First-principles data

FeSb<sub>2</sub>O<sub>6</sub> [P-31m], P-31m ordered phase, 67% dissimilar pairs by LDA -> net magnetization 0.5 μB/atom
SnMn<sub>2</sub>F<sub>6</sub> [P-31m] by HSE06 -> atomic volume 15 Å3/atom
Bi<sub>2</sub>CN<sub>2</sub>O<sub>2</sub> [P-3m1], biaxially strained by +2.4% in the (10-10) plane, cell otherwise fixed by PET-OMat-S (machine-learned potential) -> E(ε) − E(0) 11.72 meV atom⁻¹, mean in-plane normal stress in the tension-positive convention 4.624 GPa
LuGa<sub>3</sub> [Pm-3m] by LDA -> formation energy from the elements -0.5 eV per atom; vs experiment: formation enthalpy = -209 kJ/mol (high-temperature direct synthesis calorimetry)
V<sub>6</sub>MoFe [Pm-3] by MACE-MPA-0 (machine-learned potential) -> formation energy from the elements 0.0 eV per atom
Nb<sub>4</sub>W<sub>5</sub> [P-3m1] by MS-B86bl -> atomic volume 17 Å3/atom
Ga<sub>2</sub>Al<sub>2</sub>NP<sub>3</sub> [P3m1] by PBEsol (remark: doubtful: the gap is so narrow that the bands may be crossed or inverted) -> theoretical band-gap energy 0.1 eV
LN-type ZnSnO<sub>3</sub> by DSH -> theoretical minimum direct band gap 4.097 eV; vs experiment: band gap = 3.4 eV
InNbS<sub>3</sub> [P2<sub>1</sub>/m], under biaxial strain of +1% in the (100) plane by r²SCAN+D3(BJ) -> lattice parameter along the a axis 7.704 Å, lattice parameter b 3.386 Å, c 8.187 Å, ρ 5.086 g/cm^3, average nearest-neighbor distance 2.621 Å, minimum distance from Nb to its nearest neighbors 2.534 Å
La2Si2O7 [C2/m] by PBEsol (remark: doubtful) -> directional harmonic mean hole mass ⟨1/m<sub>h</sub>*⟩⁻¹ 1.267 m₀
MgInSnP [P4mm] by WC -> theoretical band-gap energy 0.0 eV
Co<sub>2</sub>Ni<sub>3</sub>Cu<sub>2</sub>Al<sub>7</sub> [Amm2], under biaxial strain of -1% in the (010) plane by PBEsol -> atomic volume 12 Å3/atom
B6P5Sb [Cm] by mTASK (remark: doubtful) -> average electron effective mass 0.30 m₀
Bi<sub>2</sub>SO<sub>6</sub> [Cmce] by r2SCAN -> directional harmonic mean hole mass ⟨1/m<sub>h</sub>*⟩⁻¹ 1.225 m₀, median ħω of optical transitions 6.579 eV
CuAg<sub>2</sub>VS<sub>3</sub>Se [Cm] by vdW-DF3-opt2 -> formation energy from the elements -0.5 eV per atom
Ta<sub>4</sub>Mn<sub>3</sub> [I4/mmm] by r2SCAN -> near-Fermi-level density of states (DOS, window half-width ≈ 0.2 eV) 0.239 states/eV per atom